{"compound": "zinc metasilicate (ZnSiO3)", "space_group": "R32", "system": "-1% biaxial strain in the (0001) plane", "method": "PBEsol", "unit-cell edge length a [Å]": 4.867, "c-axis lattice parameter [Å]": 12.85, "density [g/cm^3]": 5.348, "average nearest-neighbour interatomic distance [Å]": 1.830, "smallest first-neighbour distance of oxygen [Å]": 1.782, "longest center-to-vertex distance in the O coordination polyhedron [Å]": 1.935, "experimental value": "unstrained ZnSiO3 (ilmenite, R-3): density 5.253 g/cm³ (X-ray density, powder X-ray diffraction)"}
{"compound": "rhenium ditelluride (ReTe2)", "space_group": "P63/mmc", "method": "r2SCAN+rVV10", "unit-cell edge length a [Å]": 3.687, "c-axis lattice parameter [Å]": 13.46, "density [g/cm^3]": 9.250, "average nearest-neighbour interatomic distance [Å]": 2.691, "experimental value": "ReTe2 (orthorhombic, Pbca): density 9.712 g/cm³ (X-ray density)"}
{"compound": "PdAu2In6", "space_group": "C2/m", "system": "Immm order", "method": "r2SCAN", "unit-cell edge length a [Å]": 7.986, "b-axis lattice constant [Å]": 13.77, "c-axis lattice parameter [Å]": 4.596, "density [g/cm^3]": 9.536, "average nearest-neighbour interatomic distance [Å]": 2.784}
{"compound": "Pd5Ag2Cu2Sn3", "space_group": "Imm2", "system": "-1.2% uniaxial strain along [001]", "method": "r2SCAN", "unit-cell edge length a [Å]": 4.000, "b-axis lattice constant [Å]": 12.04, "c-axis lattice parameter [Å]": 8.104, "density [g/cm^3]": 10.47, "average nearest-neighbour interatomic distance [Å]": 2.734, "smallest first-neighbour distance of silver [Å]": 2.755}
{"compound": "Hf4TiNbN6", "space_group": "P3m1", "method": "r2SCAN", "unit-cell edge length a [Å]": 3.158, "c-axis lattice parameter [Å]": 15.39, "density [g/cm^3]": 11.73, "average nearest-neighbour interatomic distance [Å]": 2.216, "smallest first-neighbour distance of niobium [Å]": 2.258, "longest center-to-vertex distance in the Nb coordination polyhedron [Å]": 2.263}
{"compound": "BaVSSe2", "space_group": "Amm2", "system": "no spin", "method": "PBEsol", "unit-cell edge length a [Å]": 5.609, "b-axis lattice constant [Å]": 6.787, "c-axis lattice parameter [Å]": 11.91, "density [g/cm^3]": 5.542, "average nearest-neighbour interatomic distance [Å]": 2.606}
{"compound": "BAl6P2As5", "space_group": "Imm2", "system": "+1% biaxial strain in the (001) plane", "method": "r2SCAN", "unit-cell edge length a [Å]": 3.900, "b-axis lattice constant [Å]": 3.909, "c-axis lattice parameter [Å]": 38.67, "density [g/cm^3]": 3.433, "average nearest-neighbour interatomic distance [Å]": 2.377, "smallest first-neighbour distance of aluminum [Å]": 2.374}
{"compound": "Pb4Sn2Se5Te", "space_group": "P3m1", "system": "at 2 GPa", "method": "PBEsol", "unit-cell edge length a [Å]": 4.263, "c-axis lattice parameter [Å]": 20.94, "density [g/cm^3]": 8.008, "average nearest-neighbour interatomic distance [Å]": 2.993, "smallest first-neighbour distance of lead [Å]": 3.009, "longest center-to-vertex distance in the Pb coordination polyhedron [Å]": 3.154}
{"compound": "ZnTl3AsSe4", "space_group": "P1", "method": "HSE06", "unit-cell edge length a [Å]": 5.971, "b-axis lattice constant [Å]": 7.252, "c-axis lattice parameter [Å]": 7.319, "density [g/cm^3]": 6.713, "average nearest-neighbour interatomic distance [Å]": 2.561, "smallest first-neighbour distance of thallium [Å]": 2.648}
{"compound": "Sc4PtZnAlGa", "space_group": "R3m", "method": "r2SCAN", "unit-cell edge length a [Å]": 4.710, "c-axis lattice parameter [Å]": 23.32, "density [g/cm^3]": 5.972, "average nearest-neighbour interatomic distance [Å]": 2.804}
{"compound": "HfMo3Se2Te6", "space_group": "P3m1", "system": "-2.4% uniaxial strain along [0001]", "method": "r2SCAN+rVV10", "unit-cell edge length a [Å]": 3.579, "c-axis lattice parameter [Å]": 27.13, "density [g/cm^3]": 7.670, "average nearest-neighbour interatomic distance [Å]": 2.697, "smallest first-neighbour distance of tellurium [Å]": 2.724, "longest center-to-vertex distance in the Te coordination polyhedron [Å]": 2.861}
{"compound": "HfCrRuAl", "space_group": "F-43m", "system": "+2.4% biaxial strain in the (111) plane", "method": "r2SCAN", "unit-cell edge length a [Å]": 6.356, "density [g/cm^3]": 9.284, "average nearest-neighbour interatomic distance [Å]": 2.678, "smallest first-neighbour distance of ruthenium [Å]": 2.665, "longest center-to-vertex distance in the Ru coordination polyhedron [Å]": 2.780, "ε_⊥ (normal to the (111) plane) [%]": -1.139}
{"compound": "TaMnPd6", "space_group": "P4/mmm", "method": "PBEsol", "unit-cell edge length a [Å]": 3.888, "c-axis lattice parameter [Å]": 7.765, "density [g/cm^3]": 12.37, "average nearest-neighbour interatomic distance [Å]": 2.734, "smallest first-neighbour distance of manganese [Å]": 2.749, "longest center-to-vertex distance in the Mn coordination polyhedron [Å]": 2.766}
{"compound": "C6H2B2Cl2Se4", "space_group": "P-1", "system": "-3% biaxial strain in the (001) plane", "method": "r2SCAN+D3(BJ)", "unit-cell edge length a [Å]": 3.981, "b-axis lattice constant [Å]": 7.087, "c-axis lattice parameter [Å]": 10.77, "density [g/cm^3]": 2.689, "average nearest-neighbour interatomic distance [Å]": 1.528, "smallest first-neighbour distance of selenium [Å]": 1.894}
{"compound": "Sr6AsP2At3", "space_group": "C2/m", "system": "+2% uniaxial strain along [100]", "method": "r2SCAN", "unit-cell edge length a [Å]": 8.106, "b-axis lattice constant [Å]": 13.71, "c-axis lattice parameter [Å]": 16.18, "density [g/cm^3]": 4.845, "average nearest-neighbour interatomic distance [Å]": 3.194, "smallest first-neighbour distance of phosphorus [Å]": 3.038}
{"compound": "Ba3SrNi4O8", "space_group": "Imm2", "system": "+1% uniaxial strain along [001]", "method": "r2SCAN", "unit-cell edge length a [Å]": 5.651, "b-axis lattice constant [Å]": 9.450, "c-axis lattice parameter [Å]": 9.184, "density [g/cm^3]": 5.840, "average nearest-neighbour interatomic distance [Å]": 2.077, "smallest first-neighbour distance of oxygen [Å]": 1.875}
{"compound": "C13H10N4Te5", "space_group": "C2", "system": "-1.5% biaxial strain in the (010) plane", "method": "HSE06+D3", "unit-cell edge length a [Å]": 19.17, "b-axis lattice constant [Å]": 6.885, "c-axis lattice parameter [Å]": 7.799, "density [g/cm^3]": 2.977, "average nearest-neighbour interatomic distance [Å]": 1.294, "smallest first-neighbour distance of carbon [Å]": 1.081}
{"compound": "Sc4InAl2N7", "space_group": "R-3m", "system": "at 3 GPa", "method": "r2SCAN", "unit-cell edge length a [Å]": 3.110, "c-axis lattice parameter [Å]": 53.11, "density [g/cm^3]": 5.001, "average nearest-neighbour interatomic distance [Å]": 2.181, "smallest first-neighbour distance of aluminum [Å]": 2.111, "longest center-to-vertex distance in the Al coordination polyhedron [Å]": 2.131}
{"compound": "TaP", "space_group": "I41md", "system": "+1.6% uniaxial strain along [110]", "method": "r2SCAN", "unit-cell edge length a [Å]": 3.348, "c-axis lattice parameter [Å]": 11.33, "density [g/cm^3]": 11.08, "average nearest-neighbour interatomic distance [Å]": 2.528, "smallest first-neighbour distance of phosphorus [Å]": 2.528, "longest center-to-vertex distance in the P coordination polyhedron [Å]": 2.564, "experimental value": "unstrained TaP (body-centred tetragonal, non-centrosymmetric, I41md): a = 3.32, c = 11.34 Å (single crystal, 300 K, x-ray diffraction); unstrained TaP (tetragonal, I41md): density 11.15 g/cm³"}
{"compound": "nitrogen (N)", "space_group": "P21", "system": "at 3 GPa", "method": "r2SCAN+D3(BJ)", "remark": "doubtful", "unit-cell edge length a [Å]": 3.202, "c-axis lattice parameter [Å]": 3.351, "average nearest-neighbour interatomic distance [Å]": 1.106}
{"compound": "SiO2", "space_group": "Fd-3m", "method": "r2SCAN", "unit-cell edge length a [Å]": 7.403, "density [g/cm^3]": 1.968, "average nearest-neighbour interatomic distance [Å]": 1.603, "experimental value": "a = 7.14 Å (β-cristobalite, cubic high-temperature form), density 2.19 g/cm³ (β-cristobalite)"}
{"compound": "BaPd3Ge", "space_group": "Imma", "method": "r2SCAN", "unit-cell edge length a [Å]": 5.775, "b-axis lattice constant [Å]": 9.393, "c-axis lattice parameter [Å]": 8.034, "density [g/cm^3]": 8.066, "average nearest-neighbour interatomic distance [Å]": 2.635}
{"compound": "TaV2Rh3Ni6", "space_group": "C2/m", "method": "r2SCAN", "unit-cell edge length a [Å]": 9.040, "b-axis lattice constant [Å]": 5.113, "c-axis lattice parameter [Å]": 6.321, "density [g/cm^3]": 10.73, "average nearest-neighbour interatomic distance [Å]": 2.524, "angle between the a and c axes of the conventional cell [°]": 91.69}
{"compound": "Cd2Zn3Se5", "space_group": "I-4m2", "method": "HSE06", "unit-cell edge length a [Å]": 4.139, "c-axis lattice parameter [Å]": 29.63, "density [g/cm^3]": 5.339, "average nearest-neighbour interatomic distance [Å]": 2.530, "smallest first-neighbour distance of zinc [Å]": 2.484, "longest center-to-vertex distance in the Zn coordination polyhedron [Å]": 2.488}